Calculated properties

According to r2SCAN, BaCo2Ga2 [I4/mmm] has a maximum local magnetic moment of 1.41 Bohr magnetons, a Js of 0.00 T, an absolute spin polarisation at the Fermi level of 0.0 % and an energy of the lowest non-ferromagnetic order relative to the ferromagnetic state of -56.8 meV per magnetic atom.
According to r2SCAN+rVV10, Al4S8TcZn [Pmn21] has a maximum local magnetic moment of 0.70 Bohr magnetons, a Js of 0.00 T and an energy of the lowest non-ferromagnetic order relative to the ferromagnetic state of -83 meV per magnetic atom.
According to r2SCAN+U, Ni7O8 [P4/mmm] has a maximum local magnetic moment of 1.69 Bohr magnetons, a Js of 0.00 T, an absolute spin polarisation at the Fermi level of 0.0 % and an energy of the lowest non-ferromagnetic order relative to the ferromagnetic state of -61 meV per magnetic atom.
According to PBE, FeNiO4Sc [Imma] has a maximum local magnetic moment of 3.44 Bohr magnetons, a Js of 0.45 T and an energy of the lowest non-ferromagnetic order relative to the ferromagnetic state of -233 meV per magnetic atom.
According to r2SCAN, FeINa2O6 [P-31c] has a maximum local magnetic moment of 3.90 Bohr magnetons, a Js of 0.00 T and an energy of the lowest non-ferromagnetic order relative to the ferromagnetic state of -10 meV per magnetic atom.
According to r2SCAN+U, Ba2MnO5Tl [Ima2] has a maximum local magnetic moment of 3.29 Bohr magnetons, a Js of 0.00 T and an energy of the lowest non-ferromagnetic order relative to the ferromagnetic state of -40.2 meV per magnetic atom.
At the r2SCAN level, Fe3O3S2Sr2 [Pbam] shows a maximum local magnetic moment of 3.18 Bohr magnetons, a Js of 0.00 T and an energy of the lowest non-ferromagnetic order relative to the ferromagnetic state of -64 meV per magnetic atom. Measurements on it find an ordered moment of 3.75 μB (for Fe, 2 K, neutron powder diffraction).
At the r2SCAN+U level, bismuth manganite (BiMnO3) [R3] shows a maximum local magnetic moment of 3.83 Bohr magnetons, a Js of 0.75 T, an absolute spin polarisation at the Fermi level of 100 % and an energy of the lowest non-ferromagnetic order relative to the ferromagnetic state of 28 meV per magnetic atom. As measured, BiMnO3 (monoclinic distorted perovskite, C2/c) has a saturation moment per atom of 0.784 μB (magnetization). As measured, BiMnO3 (monoclinic perovskite, C2) has an ordered moment of 3.2 μB (for Mn, 20 K, neutron powder diffraction).
At the r2SCAN level, MgMnRbSb2 [Cmme] shows a maximum local magnetic moment of 4.11 Bohr magnetons, a Js of 0.29 T, an absolute spin polarisation at the Fermi level of 97 % and an energy of the lowest non-ferromagnetic order relative to the ferromagnetic state of 43 meV per magnetic atom.
According to r2SCAN, B6Co21Re2 [Fm-3m] (remark: the magnetic order is undecided) has a maximum local magnetic moment of 2.11 Bohr magnetons, a Js of 0.99 T and an absolute spin polarisation at the Fermi level of 56 %.
According to r2SCAN, F4LiMo [P-1] has a maximum local magnetic moment of 1.16 Bohr magnetons, a Js of 0.00 T and an energy of the lowest non-ferromagnetic order relative to the ferromagnetic state of -152 meV per magnetic atom.
According to r2SCAN, GaCr3S6 [Imm2] has a maximum local magnetic moment of 2.73 Bohr magnetons, a Js of 0.00 T and an energy of the lowest non-ferromagnetic order relative to the ferromagnetic state of -4 meV per magnetic atom.